According to PET-OMat-S (machine-learned potential), HfZr2NbN4 (I4/mmm) (remark: without LO-TO splitting) has a highest-frequency Γ mode without LO–TO splitting of 511 1/cm.
At the r2SCAN meta-GGA level, the strontium calcium gold silicide Sr₂CaAu₃Si₆ (C2/m, no. 12) (remark: without LO-TO splitting) shows a highest-frequency Γ mode without LO–TO splitting of 321 1/cm.
At the PET-OMAD-S (machine-learned potential) level, the beryllium lithium bromide BeLi₂Br₄ (I-42m, no. 121) (remark: without LO-TO splitting) shows a highest-frequency Γ mode without LO–TO splitting of 487 1/cm.
At the PET-MAD-S 1.6 (machine-learned potential) level, Tl3AsSe3 (R3m) (at 1 GPa) (remark: without LO-TO splitting) shows a highest-frequency Γ mode without LO–TO splitting of 237 1/cm.
According to DFT (PBEsol), W3GeSi2 (P4/mmm) (remark: without LO-TO splitting) has a highest-frequency Γ mode without LO–TO splitting of 284 1/cm.
At the optPBE-vdW level, rock-salt gallium(II) telluride (remark: without LO-TO splitting) shows a highest-frequency Γ mode without LO–TO splitting of 67 1/cm. As measured, GaTe (monoclinic layered, C2/m) has a highest zone-centre phonon of 283 cm⁻¹ (single crystal, 300 K, micro-Raman).
According to DFT (PBEsol), Al₅N₂As₃ (Imm2, no. 44) (remark: without LO-TO splitting) has a highest-frequency Γ mode without LO–TO splitting of 681 1/cm.
According to HSE06 hybrid DFT, Cs₂K₂Mg₄SbAs₃ (I4mm, no. 107) ((001) in-plane biaxial strain of +1.5%, no out-of-plane cell relaxation) (remark: without LO-TO splitting) has a highest-frequency Γ mode without LO–TO splitting of 302 1/cm.
According to r2SCAN meta-GGA, the magnesium lead tin sulfide Mg₂Pb₂SnS₅ (R3m, no. 160) (at 3 GPa) (remark: without LO-TO splitting) has a highest-frequency Γ mode without LO–TO splitting of 339 1/cm.
At the DFT (PBEsol) level, Sn6SiC (P3m1) (-0.75% biaxial strain in the (0001) plane) (remark: without LO-TO splitting) shows a highest-frequency Γ mode without LO–TO splitting of 523 1/cm.
At the HSE12s level, LaCuGa₂ intermetallic (R-3m, no. 166) (using the LaAuGa₂ cell parameters) (remark: without LO-TO splitting) shows a highest-frequency Γ mode without LO–TO splitting of 166 1/cm.
At the r2SCAN meta-GGA level, rutile stannic oxide (ε_biax = -2.4% in the (100) plane) (remark: without LO-TO splitting) shows a highest-frequency Γ mode without LO–TO splitting of 778 1/cm. In the lab, unstrained SnO2 (rutile, P42/mnm) shows a highest zone-centre phonon of 779.2 cm⁻¹ (powder, Raman).
At the PET-OMAD-S (machine-learned potential) level, the indium aluminum arsenide InAl₂As₃ (I-4m2, no. 119) (remark: without LO-TO splitting) shows a highest-frequency Γ mode without LO–TO splitting of 362 1/cm.
According to DFT (PBEsol), TiNbVBi intermetallic (I4/mmm, no. 139) (remark: without LO-TO splitting) has a highest-frequency Γ mode without LO–TO splitting of 252 1/cm.
At the DFT (PBEsol) level, SrMgPd₂ intermetallic (R-3m, no. 166) (remark: without LO-TO splitting) shows a highest-frequency Γ mode without LO–TO splitting of 291 1/cm.
According to DFT (PBEsol), the yttrium scandium aluminum nitride YSc₂AlN₄ (Pmmm, no. 47) (remark: without LO-TO splitting) has a highest-frequency Γ mode without LO–TO splitting of 637 1/cm.